Compound & Symmetry & System & Method & Result & measured \\
\hline
BBe$_{2}$F$_{2}$KO$_{3}$ & #155 & - & r2SCAN+D3(BJ) & lowest optical-branch frequency at the BZ center (negative for an imaginary mode) 83.91 cm-1; orientationally averaged electronic relative permittivity ε$_{r}$,∞ 2.179; zero-frequency electronic refractive index (directional average) 1.476; Δn (n$_{e}$ − n$_{o}$) -0.080 & refractive index = 1.41 (at 400 nm, along c), size of the birefringence = 0.088 (at 400 nm, optically negative) \\
TaSbO5 & P4/nmm & - & rMS-RPBEl & m$_{e}$* 0.42 m₀ & - \\
GeSn & #187 & uniaxially strained by -1% along [0001] & LDA & density of states within about 0.2 eV of the Fermi energy 0.050 states/eV per atom; ΔE vs. the undeformed cell 1.030 meV per atom; longitudinal stress in uniaxial tension (+) or compression (−) -1.186 GPa & - \\
Nb$_{3}$Ta$_{4}$ & #139 & - & PBEsol & C33 279.9 GPa; C44 50.58 GPa; Poisson's ratio (Voigt–Reuss–Hill average) 0.371; longitudinal wave speed c$_{L}$ in a polycrystal 4.477 km/s; transverse wave speed c$_{T}$ in a polycrystalline solid 2.024 km/s; Debye temperature from elastic constants 261.3 K & - \\